DFT results

We ran GGA-PBEsol on trigonal ScInGa2O6 [P-3m1, No. 164] (-3% biaxial strain parallel to (10-10)) and found that its theoretical Eg (direct) is 2.532 eV.

When trigonal GeSi5 [P3m1, No. 156] is calculated with HSE, the theoretical Eg (direct) is 2.171 eV.

When monoclinic TaNbSe5 [Cm, No. 8] (+3% [001] uniaxial strain, lateral dimensions fixed) is calculated with HSE06@PBE, the theoretical Eg (direct) is 1.344 eV.

We ran HSE06@PBE on Ga4Al2P5As [Cm] (-2% biaxial strain in the (001) plane) and found that its theoretical Eg (direct) is 2.162 eV.

We ran PW91 on a nanosheet of MoSe2 and found that its theoretical Eg (direct) is 1.440 eV.

When orthorhombic GeSi7 [Cmm2, No. 35] is calculated with GGA-PBEsol (remark: doubtful: the gap is so narrow that the bands may be crossed or inverted), the theoretical Eg (direct) is 0.318 eV.

We ran GGA-PBE on orthorhombic RbYOSe [Pmm2, No. 25] (constrained to the RbYOS lattice) and found that its theoretical Eg (direct) is 0.994 eV.

We ran r2SCANh on tetragonal ScGaB2N4 [P-42m, No. 111] (+1.6% [110] uniaxial strain, lateral dimensions fixed) and found that its theoretical Eg (direct) is 3.719 eV.

When CdZn2Ga2O6 [R3m] (on the lattice of CdZn2In2O6) is calculated with GGA-PBEsol (remark: doubtful: the gap is so narrow that the bands may be crossed or inverted), the theoretical Eg (direct) is 0.073 eV.

We ran LAK on cubic CsPbBr3 (shear strain of +1.5% between the [001] and [110] directions) and found that its theoretical Eg (direct) is 2.408 eV.

We ran GW (G0W0 from PBE) on wurtzite AlN (+0.5% biaxial strain parallel to (0001)) and found that its theoretical Eg (direct) is 5.535 eV. As measured, unstrained AlN (P63mc) has a band gap of 6.23 eV (300 K).

We ran mBJ on MgCdZn4O6 [Cm] (-1.6% uniaxial strain along [010]) and found that its theoretical Eg (direct) is 2.497 eV.

We ran LDA (VWN) on MgZn2Se3 [Imm2] and found that its theoretical Eg (direct) is 1.602 eV.

We ran HSE06@PBE on monoclinic ZnGeN2 [P21/c, No. 14] (uniaxial strain ε = +2% along [100]) and found that its theoretical Eg (direct) is 2.722 eV. As measured, unstrained ZnGeN2 (Pna21) has a band gap of 3.2 eV (powder, diffuse reflectance at room temperature).

We ran HSE on Ba3Ge2 [P43212] and found that its theoretical Eg (direct) is 0.922 eV.

When a sheet of WSSe (+0.75% uniaxial strain along a shortest lattice vector) is calculated with r²SCAN, the theoretical Eg (direct) is 1.919 eV.

When trigonal Hf2ZrO6 [P-3m1, No. 164] (pressure: 2.5 GPa) is calculated with r²SCAN, the theoretical Eg (direct) is 4.285 eV.

We ran HSE on orthorhombic Ag8SnSe6 [Pmn21, No. 31] (shear strain of +5.4% between the [010] and [001] directions) (remark: doubtful: the step to a band edge, which was taken from another method's bands, may not hold here) and found that its theoretical Eg (direct) is 0.734 eV. Measurements on unstrained Ag8SnSe6 (Pmn21) find a band gap of 0.8 eV (powder, optical absorption).

When CuAu-ordered GaAlN2 (uniaxial strain ε = -1% along [001]) is calculated with GW (G0W0 from PBE), the theoretical Eg (direct) is 4.353 eV.

We ran GW (G0W0 from LDA) on rock-salt CaO [Fm-3m, No. 225] and found that its theoretical Eg (direct) is 6.607 eV. In the lab, it shows a smallest direct gap of 6.88 eV (NaCl type, single crystal, 2 K, direct gap at X point).

We ran GGA-PBE on cubic Si [I-43m, No. 217] (pressure: 0.5 GPa) and found that its theoretical Eg (direct) is 1.443 eV. Experiment gives Si (Fd-3m) at ambient pressure a smallest direct gap of 3.34 eV (at zone centre).

When Al2S2Se [P-3m1] is calculated with r2SCAN+rVV10, the theoretical Eg (direct) is 0.983 eV.

When rhombohedral Sn2BiTaO6 [R-3, No. 148] (constrained to the Pb2BiTaO6 lattice) is calculated with PBE0@PBE, the theoretical Eg (direct) is 3.792 eV.

We ran rSCAN on trigonal GaAl2N3 [P3m1, No. 156] and found that its theoretical Eg (direct) is 3.409 eV. As measured, GaAl2N3 (alloy, P63mc) has a band gap of 4.87 eV (film, optical transmittance and reflectance).

When trigonal Mg3Zn5O8 [P3m1, No. 156] (shear strain of +3% between the [11-20] and [0001] directions) is calculated with HSE06@PBE, the theoretical Eg (direct) is 3.134 eV.

We ran HSE06@PBE on hexagonal GaP and found that its theoretical Eg (direct) is 2.155 eV. Experimentally, GaP (wurtzite, P63mc) has a band gap of 2.13 eV (nanostructure, 4 K).

When orthorhombic ZnSiO3 [Imm2, No. 44] (-2.4% biaxial strain parallel to (100)) is calculated with GGA-PBEsol, the theoretical Eg (direct) is 3.025 eV.

We ran HSE06@PBE on rhombohedral Rb3Au3Sb2 [R-3m, No. 166] and found that its theoretical Eg (direct) is 1.669 eV.

We ran GGA-PBEsol on trigonal PbGeC2 [P3m1, No. 156] (remark: doubtful: the gap is so narrow that the bands may be crossed or inverted) and found that its theoretical Eg (direct) is 0.131 eV.

When tetragonal LaCuOS [P4/nmm, No. 129] (+1% biaxial strain parallel to (001)) is calculated with WC, the theoretical Eg (direct) is 1.518 eV. Experiment gives unstrained LaCuOS (P4/nmm) an optical gap of 3.1 eV (reflectivity).

When B20 RuGe [P213, No. 198] (pressure: 6 GPa) is calculated with PBE0@PBE (remark: doubtful: the step to a band edge, which was taken from another method's bands, may not hold here), the theoretical Eg (direct) is 0.880 eV. In the lab, RuGe (B20 cubic, P213) at ambient pressure shows a band gap of 0.15 eV (ceramic, electrical resistivity).

When Li3SbO4 [I4/mmm] (+1.6% biaxial strain in the (001) plane) is calculated with r²SCAN, the theoretical Eg (direct) is 2.771 eV.